Calculated properties

BiLa6Se3S2 (C2/m) by r²SCAN+rVV10 => Re(ε) at 633 nm 1.8, ε2 at 633 nm 3.1
delta-AlLiO2 by DFT-r2SCAN => absolute value of the nuclear quadrupole coupling constant of aluminum 5.97 MHz, highest nuclear quadrupole resonance frequency of aluminum 1.79 MHz, Vzz(O) -4.13 ×10²¹ V/m², asymmetry parameter of the electric field gradient at O 0.62, absolute value of the nuclear quadrupole coupling constant of oxygen 2.55 MHz, highest nuclear quadrupole resonance frequency of oxygen 0.719 MHz [measured: AlLiO2 (P41212): quadrupole coupling = 3.33 MHz (for Al, for ²⁷Al, by nuclear magnetic resonance, on a single crystal)]
NpSn2Cl8 (C2/m) by r²SCAN+rVV10 => number of electrons in occupied 6d states per Np atom 2.1, number of electrons in occupied 5f states per Np atom 3.9, barycentre of the filled part of the Np 5f band referenced to the valence band edge Ev -0.85 eV, number of electrons in occupied 5s states per Sn atom 1.9, barycentre of the filled part of the Sn 5s band referenced to the valence band edge Ev -4.58 eV, number of electrons in occupied 5p states per Sn atom 1.3
SnTe2 (I4/mmm) by r²SCAN+rVV10 => reflectivity (450 nm) 63 %, reflectivity (550 nm) 63 %, reflectivity (633 nm) 59 %, reflectivity (650 nm) 57 %
RbCsSe3 (Cmc2_1) by r²SCAN+rVV10 => cell volume per atom 35 Å³ per atom
In3ZnRhLa (Pmma) by DFT-r2SCAN => 5d-projected local density of states at the Fermi level per eV per lanthanum atom 0.54, 4f-projected local density of states at the Fermi level per eV per lanthanum atom 0.075, 4d-projected local density of states at the Fermi level per eV per rhodium atom 0.32, 3d-projected local density of states at the Fermi level per eV per zinc atom 0.012, 5s-projected local density of states at the Fermi level per eV per indium atom 0.018, 5p-projected local density of states at the Fermi level per eV per indium atom 0.29
MnBi2F8 (C2/m) by r²SCAN+U => E_f -2.7 eV per atom
MoIn2Ba3O9 (P-3m1) by DFT-r2SCAN => energy above hull (E_hull) 8 meV/atom, cohesive energy of the solid 5.34 eV per atom, crystallographic density Dx 6.77 g/cm3